Calculated properties

MnBi2Se4, two-dimensional crystal by SCAN → largest local magnetic moment (spin contribution) 4.394 μ_B
monoclinic NaCrP2S7 (C2), +2.4% (001) biaxial strain, out-of-plane dimension fixed by PBE0 → largest local magnetic moment (spin contribution) 3.023 μ_B
wolframite-type manganese tungsten oxide, moments aligned ferromagnetically by GGA-PBEsol → largest local magnetic moment (spin contribution) 4.309 μ_B [measured: MnWO4 (P2/c): ordered moment = 4.42 μB (for Mn)]
hexagonal Ba2SrCo3O6 (P6322) by PBE+U → largest local magnetic moment (spin contribution) 2.500 μ_B
orthorhombic PdCr2C2 (Immm) by GGA-PBE → largest local magnetic moment (spin contribution) 0.830 μ_B
Cd2MnSeTe2 (Imm2), -2% biaxial strain in the (001) plane by GGA-PBEsol → largest local magnetic moment (spin contribution) 4.235 μ_B, strain energy 3.303 meV atom⁻¹, average in-plane stress (σ_xx + σ_yy)/2 (tensile > 0) -0.866 GPa
monoclinic Li3Co2VO6 (C2/m), under uniaxial strain of -2% in the [010] direction by GGA-PBEsol → largest local magnetic moment (spin contribution) 1.508 μ_B, strain energy 3.358 meV atom⁻¹, uniaxial stress (tension positive) -6.334 GPa
rhombohedral CrFeO3 (R32) by PW91 → largest local magnetic moment (spin contribution) 3.791 μ_B
ScBi2FeO6 (R3), +2% biaxial strain in the (0001) plane by GGA-PBEsol (remark: not the ground state) → largest local magnetic moment (spin contribution) 3.690 μ_B, strain energy 9.052 meV atom⁻¹, average in-plane stress (σ_xx + σ_yy)/2 (tensile > 0) 5.478 GPa
tetragonal La2RuAlO6 (P4/mmm) by GGA-PBE (remark: doubtful) → largest local magnetic moment (spin contribution) 0.546 μ_B
Sn2FeNbO6 (Pmm2), -0.8% uniaxial strain along [010] by rev-vdW-DF2 → largest local magnetic moment (spin contribution) 3.877 μ_B, strain energy 0.309 meV atom⁻¹, uniaxial stress (tension positive) -0.855 GPa
β-Mn2V2O7 (C2/m) by GGA-PBE → largest local magnetic moment (spin contribution) 4.234 μ_B [measured: Mn2V2O7 (alpha, triclinic, P-1): ordered moment = 5.19 μB (single crystal, for Mn, 4 K, single-crystal neutron diffraction refinement)]
tetragonal MgMn3Te4 (P-4m2) by HSE06 → largest local magnetic moment (spin contribution) 4.396 μ_B
trigonal HgMnS2 (P3m1), at the lattice parameters of HgZnS2 by HSE03 → largest local magnetic moment (spin contribution) 4.481 μ_B
ZnCo2Mn2O8 (C2) by r²SCAN → largest local magnetic moment (spin contribution) 3.580 μ_B
tetragonal LiCoMoO4 (P4122) by PBE+U → largest local magnetic moment (spin contribution) 2.650 μ_B